{"compound": "wurtzite cadmium(II) selenide", "space_group": "P6₃mc, #186", "method": "DFT-LDA", "lowest optical phonon at the zone centre (negative if imaginary) [cm⁻¹]": 32.41}
{"compound": "Sc₄LaBi₃O₁₂", "space_group": "P1, #1", "method": "r2SCAN meta-GGA", "remark": "doubtful", "hole mass (harmonic mean over directions) [m_e]": 2.035}
{"compound": "Hf₃Zr₂SSe₉", "space_group": "P3m1, #156", "method": "HSE06 hybrid DFT", "calculated band gap [eV]": 0.99}
{"compound": "Ga₃Al₃B₂As₈", "space_group": "R3m, #160", "method": "PET-MAD-S 1.6 (machine-learned potential)", "bulk modulus [GPa]": 77}
{"compound": "ordered PtI₀.₅Br₁.₅", "space_group": "P1, #1", "system": "ε_biax = -1% in the (001) plane", "method": "r2SCAN meta-GGA", "volume [Å³/atom]": 30.3}
{"compound": "Sr2NiO2F2", "space_group": "I4/mmm", "method": "DFT (PBEsol)", "net moment [μB/atom]": 0.10}
{"compound": "2H-tungsten(IV) selenide", "system": "under 1 GPa pressure", "observed": "WSe2 (2H, P63/mmc) at ambient pressure: a = 3.286 Å; WSe2 (hexagonal, P63/mmc) at ambient pressure: density = 9 g/cm³", "method": "r²SCAN+D3(BJ)", "lattice constant a [Å]": 3.289, "lattice constant c [Å]": 12.88, "density [g/cm³]": 9.406, "mean distance to the nearest neighbour [Å]": 2.527, "shortest distance from Se to its first shell of neighbours [Å]": 2.527, "longest distance from Se to its first shell of neighbours [Å]": 2.527}
{"compound": "Al₃As₂Sb", "space_group": "P3m1, #156", "method": "DFT-LDA", "remark": "doubtful: it includes the strain energy of another functional's geometry", "energy of formation [eV/atom]": -0.33}
{"compound": "MgPb₃SnS₅", "space_group": "R3m, #160", "system": "under uniaxial strain of -3.6% in the [0001] direction, other dimensions fixed", "method": "HSE06 hybrid DFT", "calculated band gap [eV]": 0.53}
{"compound": "ZnTeO₄", "space_group": "P2/c, #13", "method": "HISS", "calculated band gap [eV]": 4.20}
{"compound": "VNi", "space_group": "P4/mmm, #123", "method": "r²SCAN+SOC", "density of states within about 0.2 eV of the Fermi level [states/eV per atom]": 0.862}
{"compound": "titanium(IV) oxide", "space_group": "P3₂21, #154", "method": "DFT (PBEsol)", "highest zone-centre vibration of the computed cell [cm⁻¹]": 974.9}
{"compound": "YAgOS", "space_group": "R3̄m, #166", "method": "DFT (PBEsol)", "lowest optical phonon at the zone centre (negative if imaginary) [cm⁻¹]": 77.40}
{"compound": "MgZnCd₂Te₂Se₂", "space_group": "Cm, #8", "method": "r2SCAN meta-GGA", "mean electronic relative permittivity": 6.405, "long-wavelength refractive index (mean over directions)": 2.531}
{"compound": "Hg₂Zn₂Se₃Te", "space_group": "Cm, #8", "system": "+2.4% biaxial strain in (001), no Poisson relaxation", "method": "PET-MAD-S 1.6 (machine-learned potential)", "remark": "without LO-TO splitting", "top optical phonon [cm-1]": 194}
{"compound": "TiNiIrSn", "space_group": "I4̄m2, #119", "method": "HSE06 hybrid DFT", "volume [Å³/atom]": 15.1}
{"compound": "2H-MoTe2", "space_group": "P63/mmc", "system": "-1% uniaxial strain along [0001]", "observed": "unstrained MoTe2 (P63/mmc): volume = 24.96 Å³/atom (diffraction)", "method": "r²SCAN+rVV10", "volume [Å³/atom]": 25.6}
{"compound": "TiCu₃", "space_group": "Pmmn, #59", "method": "r2SCAN meta-GGA", "lowest optical phonon at the zone centre (negative if imaginary) [cm⁻¹]": 116.1}
{"compound": "ScLa2Y", "space_group": "P4/mmm", "method": "HSEsol", "remark": "without LO-TO splitting", "top optical phonon [cm-1]": 163}
{"compound": "Zn₂PtAg", "space_group": "P4/mmm, #123", "method": "PET-MAD-S 1.6 (machine-learned potential)", "elastic constant C44 [GPa]": 53.67, "Poisson's ratio (Hill average)": 0.327, "longitudinal speed of sound in a polycrystal [km/s]": 3.751, "transverse speed of sound in a polycrystal [km/s]": 1.903, "elastic Debye temperature [K]": 257.7}
{"compound": "Pb2MgS2Se", "space_group": "I4/mmm", "method": "PET-MAD-S 1.6 (machine-learned potential)", "volume [Å³/atom]": 25.0}
{"compound": "InNbCu₄", "space_group": "F4̄3m, #216", "method": "HISS", "net moment [μB/atom]": 0.33}
{"compound": "MAX-phase V₂GaN", "method": "r²SCAN+D3(BJ)-ATM", "density of states within about 0.2 eV of the Fermi level [states/eV per atom]": 0.761}
{"compound": "Na4AuBr3", "space_group": "Cmmm", "method": "GAM", "volume [Å³/atom]": 29.0}